DFT-LDA gives ordered K₁.₅Rb₀.₅AgSb [Pm] (remark: doubtful: it includes the strain energy of another functional's geometry) a ΔEf of -0.39 eV/atom.
DFT (PBEsol) gives KNa₂Sb [Fm3̄m] a frequency of the lowest Γ-point optical mode (negative values denote imaginary frequencies) of 91.46 cm-1, a directionally averaged lattice thermal conductivity κL at 300 K of 1.189 W/mK and an isotopically pure lattice thermal conductivity κ_pure at 300 K, averaged over x, y and z of 1.191 W/mK.
DFT (PBEsol) predicts that PTeSe [C2/m] has a D(E) averaged from about 0.2 eV below to about 0.2 eV above EF of 0.352 states/eV per atom.
r2SCAN meta-GGA gives Pt₈NiAg [P2/m] (remark: doubtful) a cell volume per atom of 15.1 Å³ per atom.
PET-OMat-S+D3(BJ) (machine-learned potential) gives Sr₃Mg₂Cu₂As₄ [P3̄m1] a frequency of the lowest Γ-point optical mode (negative values denote imaginary frequencies) of 56.74 cm-1.
DFT-LDA gives ordered Sc₀.₃₇₅In₀.₃₇₅Al₀.₁₂₅Ga₀.₁₂₅N [P2/m] (remark: doubtful: it includes the strain energy of another functional's geometry) a ΔEf of -1.03 eV/atom.
DFT (PBEsol) predicts that RbCrF₆ [R3̄] (-1.2% biaxial strain parallel to (0001)) has a cell volume per atom of 15.1 Å³ per atom.
PET-OMat-S (machine-learned potential) predicts that AlB₅Sb₅As [Pm] has a ΘD (elastic) of 423.6 K.
DFT-LDA predicts that ordered Mg₀.₂₅Zn₀.₇₅S₀.₇₅Se₀.₂₅ [Amm2] has a calculated band gap Eg of 1.70 eV.
HSE06 hybrid DFT predicts that L10 VIr [P4/mmm] (+1.8% shear strain between [110] and [001]) has a calculated band gap Eg of 0.00 eV.
r2SCAN+SOC gives In₆Sb₃Te₂Se [C2/m] a D(E) averaged from about 0.4 eV below to about 0.4 eV above EF of 0.340 states/eV per atom.
SevenNet-l3i5 (machine-learned potential) gives Ba₃SrAsBiO [Imm2] a ΔEf of -1.52 eV/atom.
HSE06 hybrid DFT gives CdAs₂ [I4₁22] (uniaxially strained by -0.8% along [001]) a calculated band gap Eg of 0.92 eV. As measured, unstrained CdAs2 (tetragonal, I4122) has a band gap of 1.0 eV.
HSE12 gives Sc₃C [P6₃/mcm] (with the lattice vectors of Sc₃O) a calculated band gap Eg of 0.00 eV.
DFT (PBEsol) gives WB₂ [R3̄m] a cell volume per atom of 9.1 Å³ per atom. In the lab, WB2 (P6/mmm) shows a volume of 8.03 Å³/atom (diffraction).
r2SCAN+rVV10 gives ScInSb2S6 [R3m] (+3% biaxial strain in the (0001) plane) a total energy per atom referenced to zero strain of 16.28 meV atom⁻¹ and a mean in-plane stress (negative in compression) of 3.633 GPa.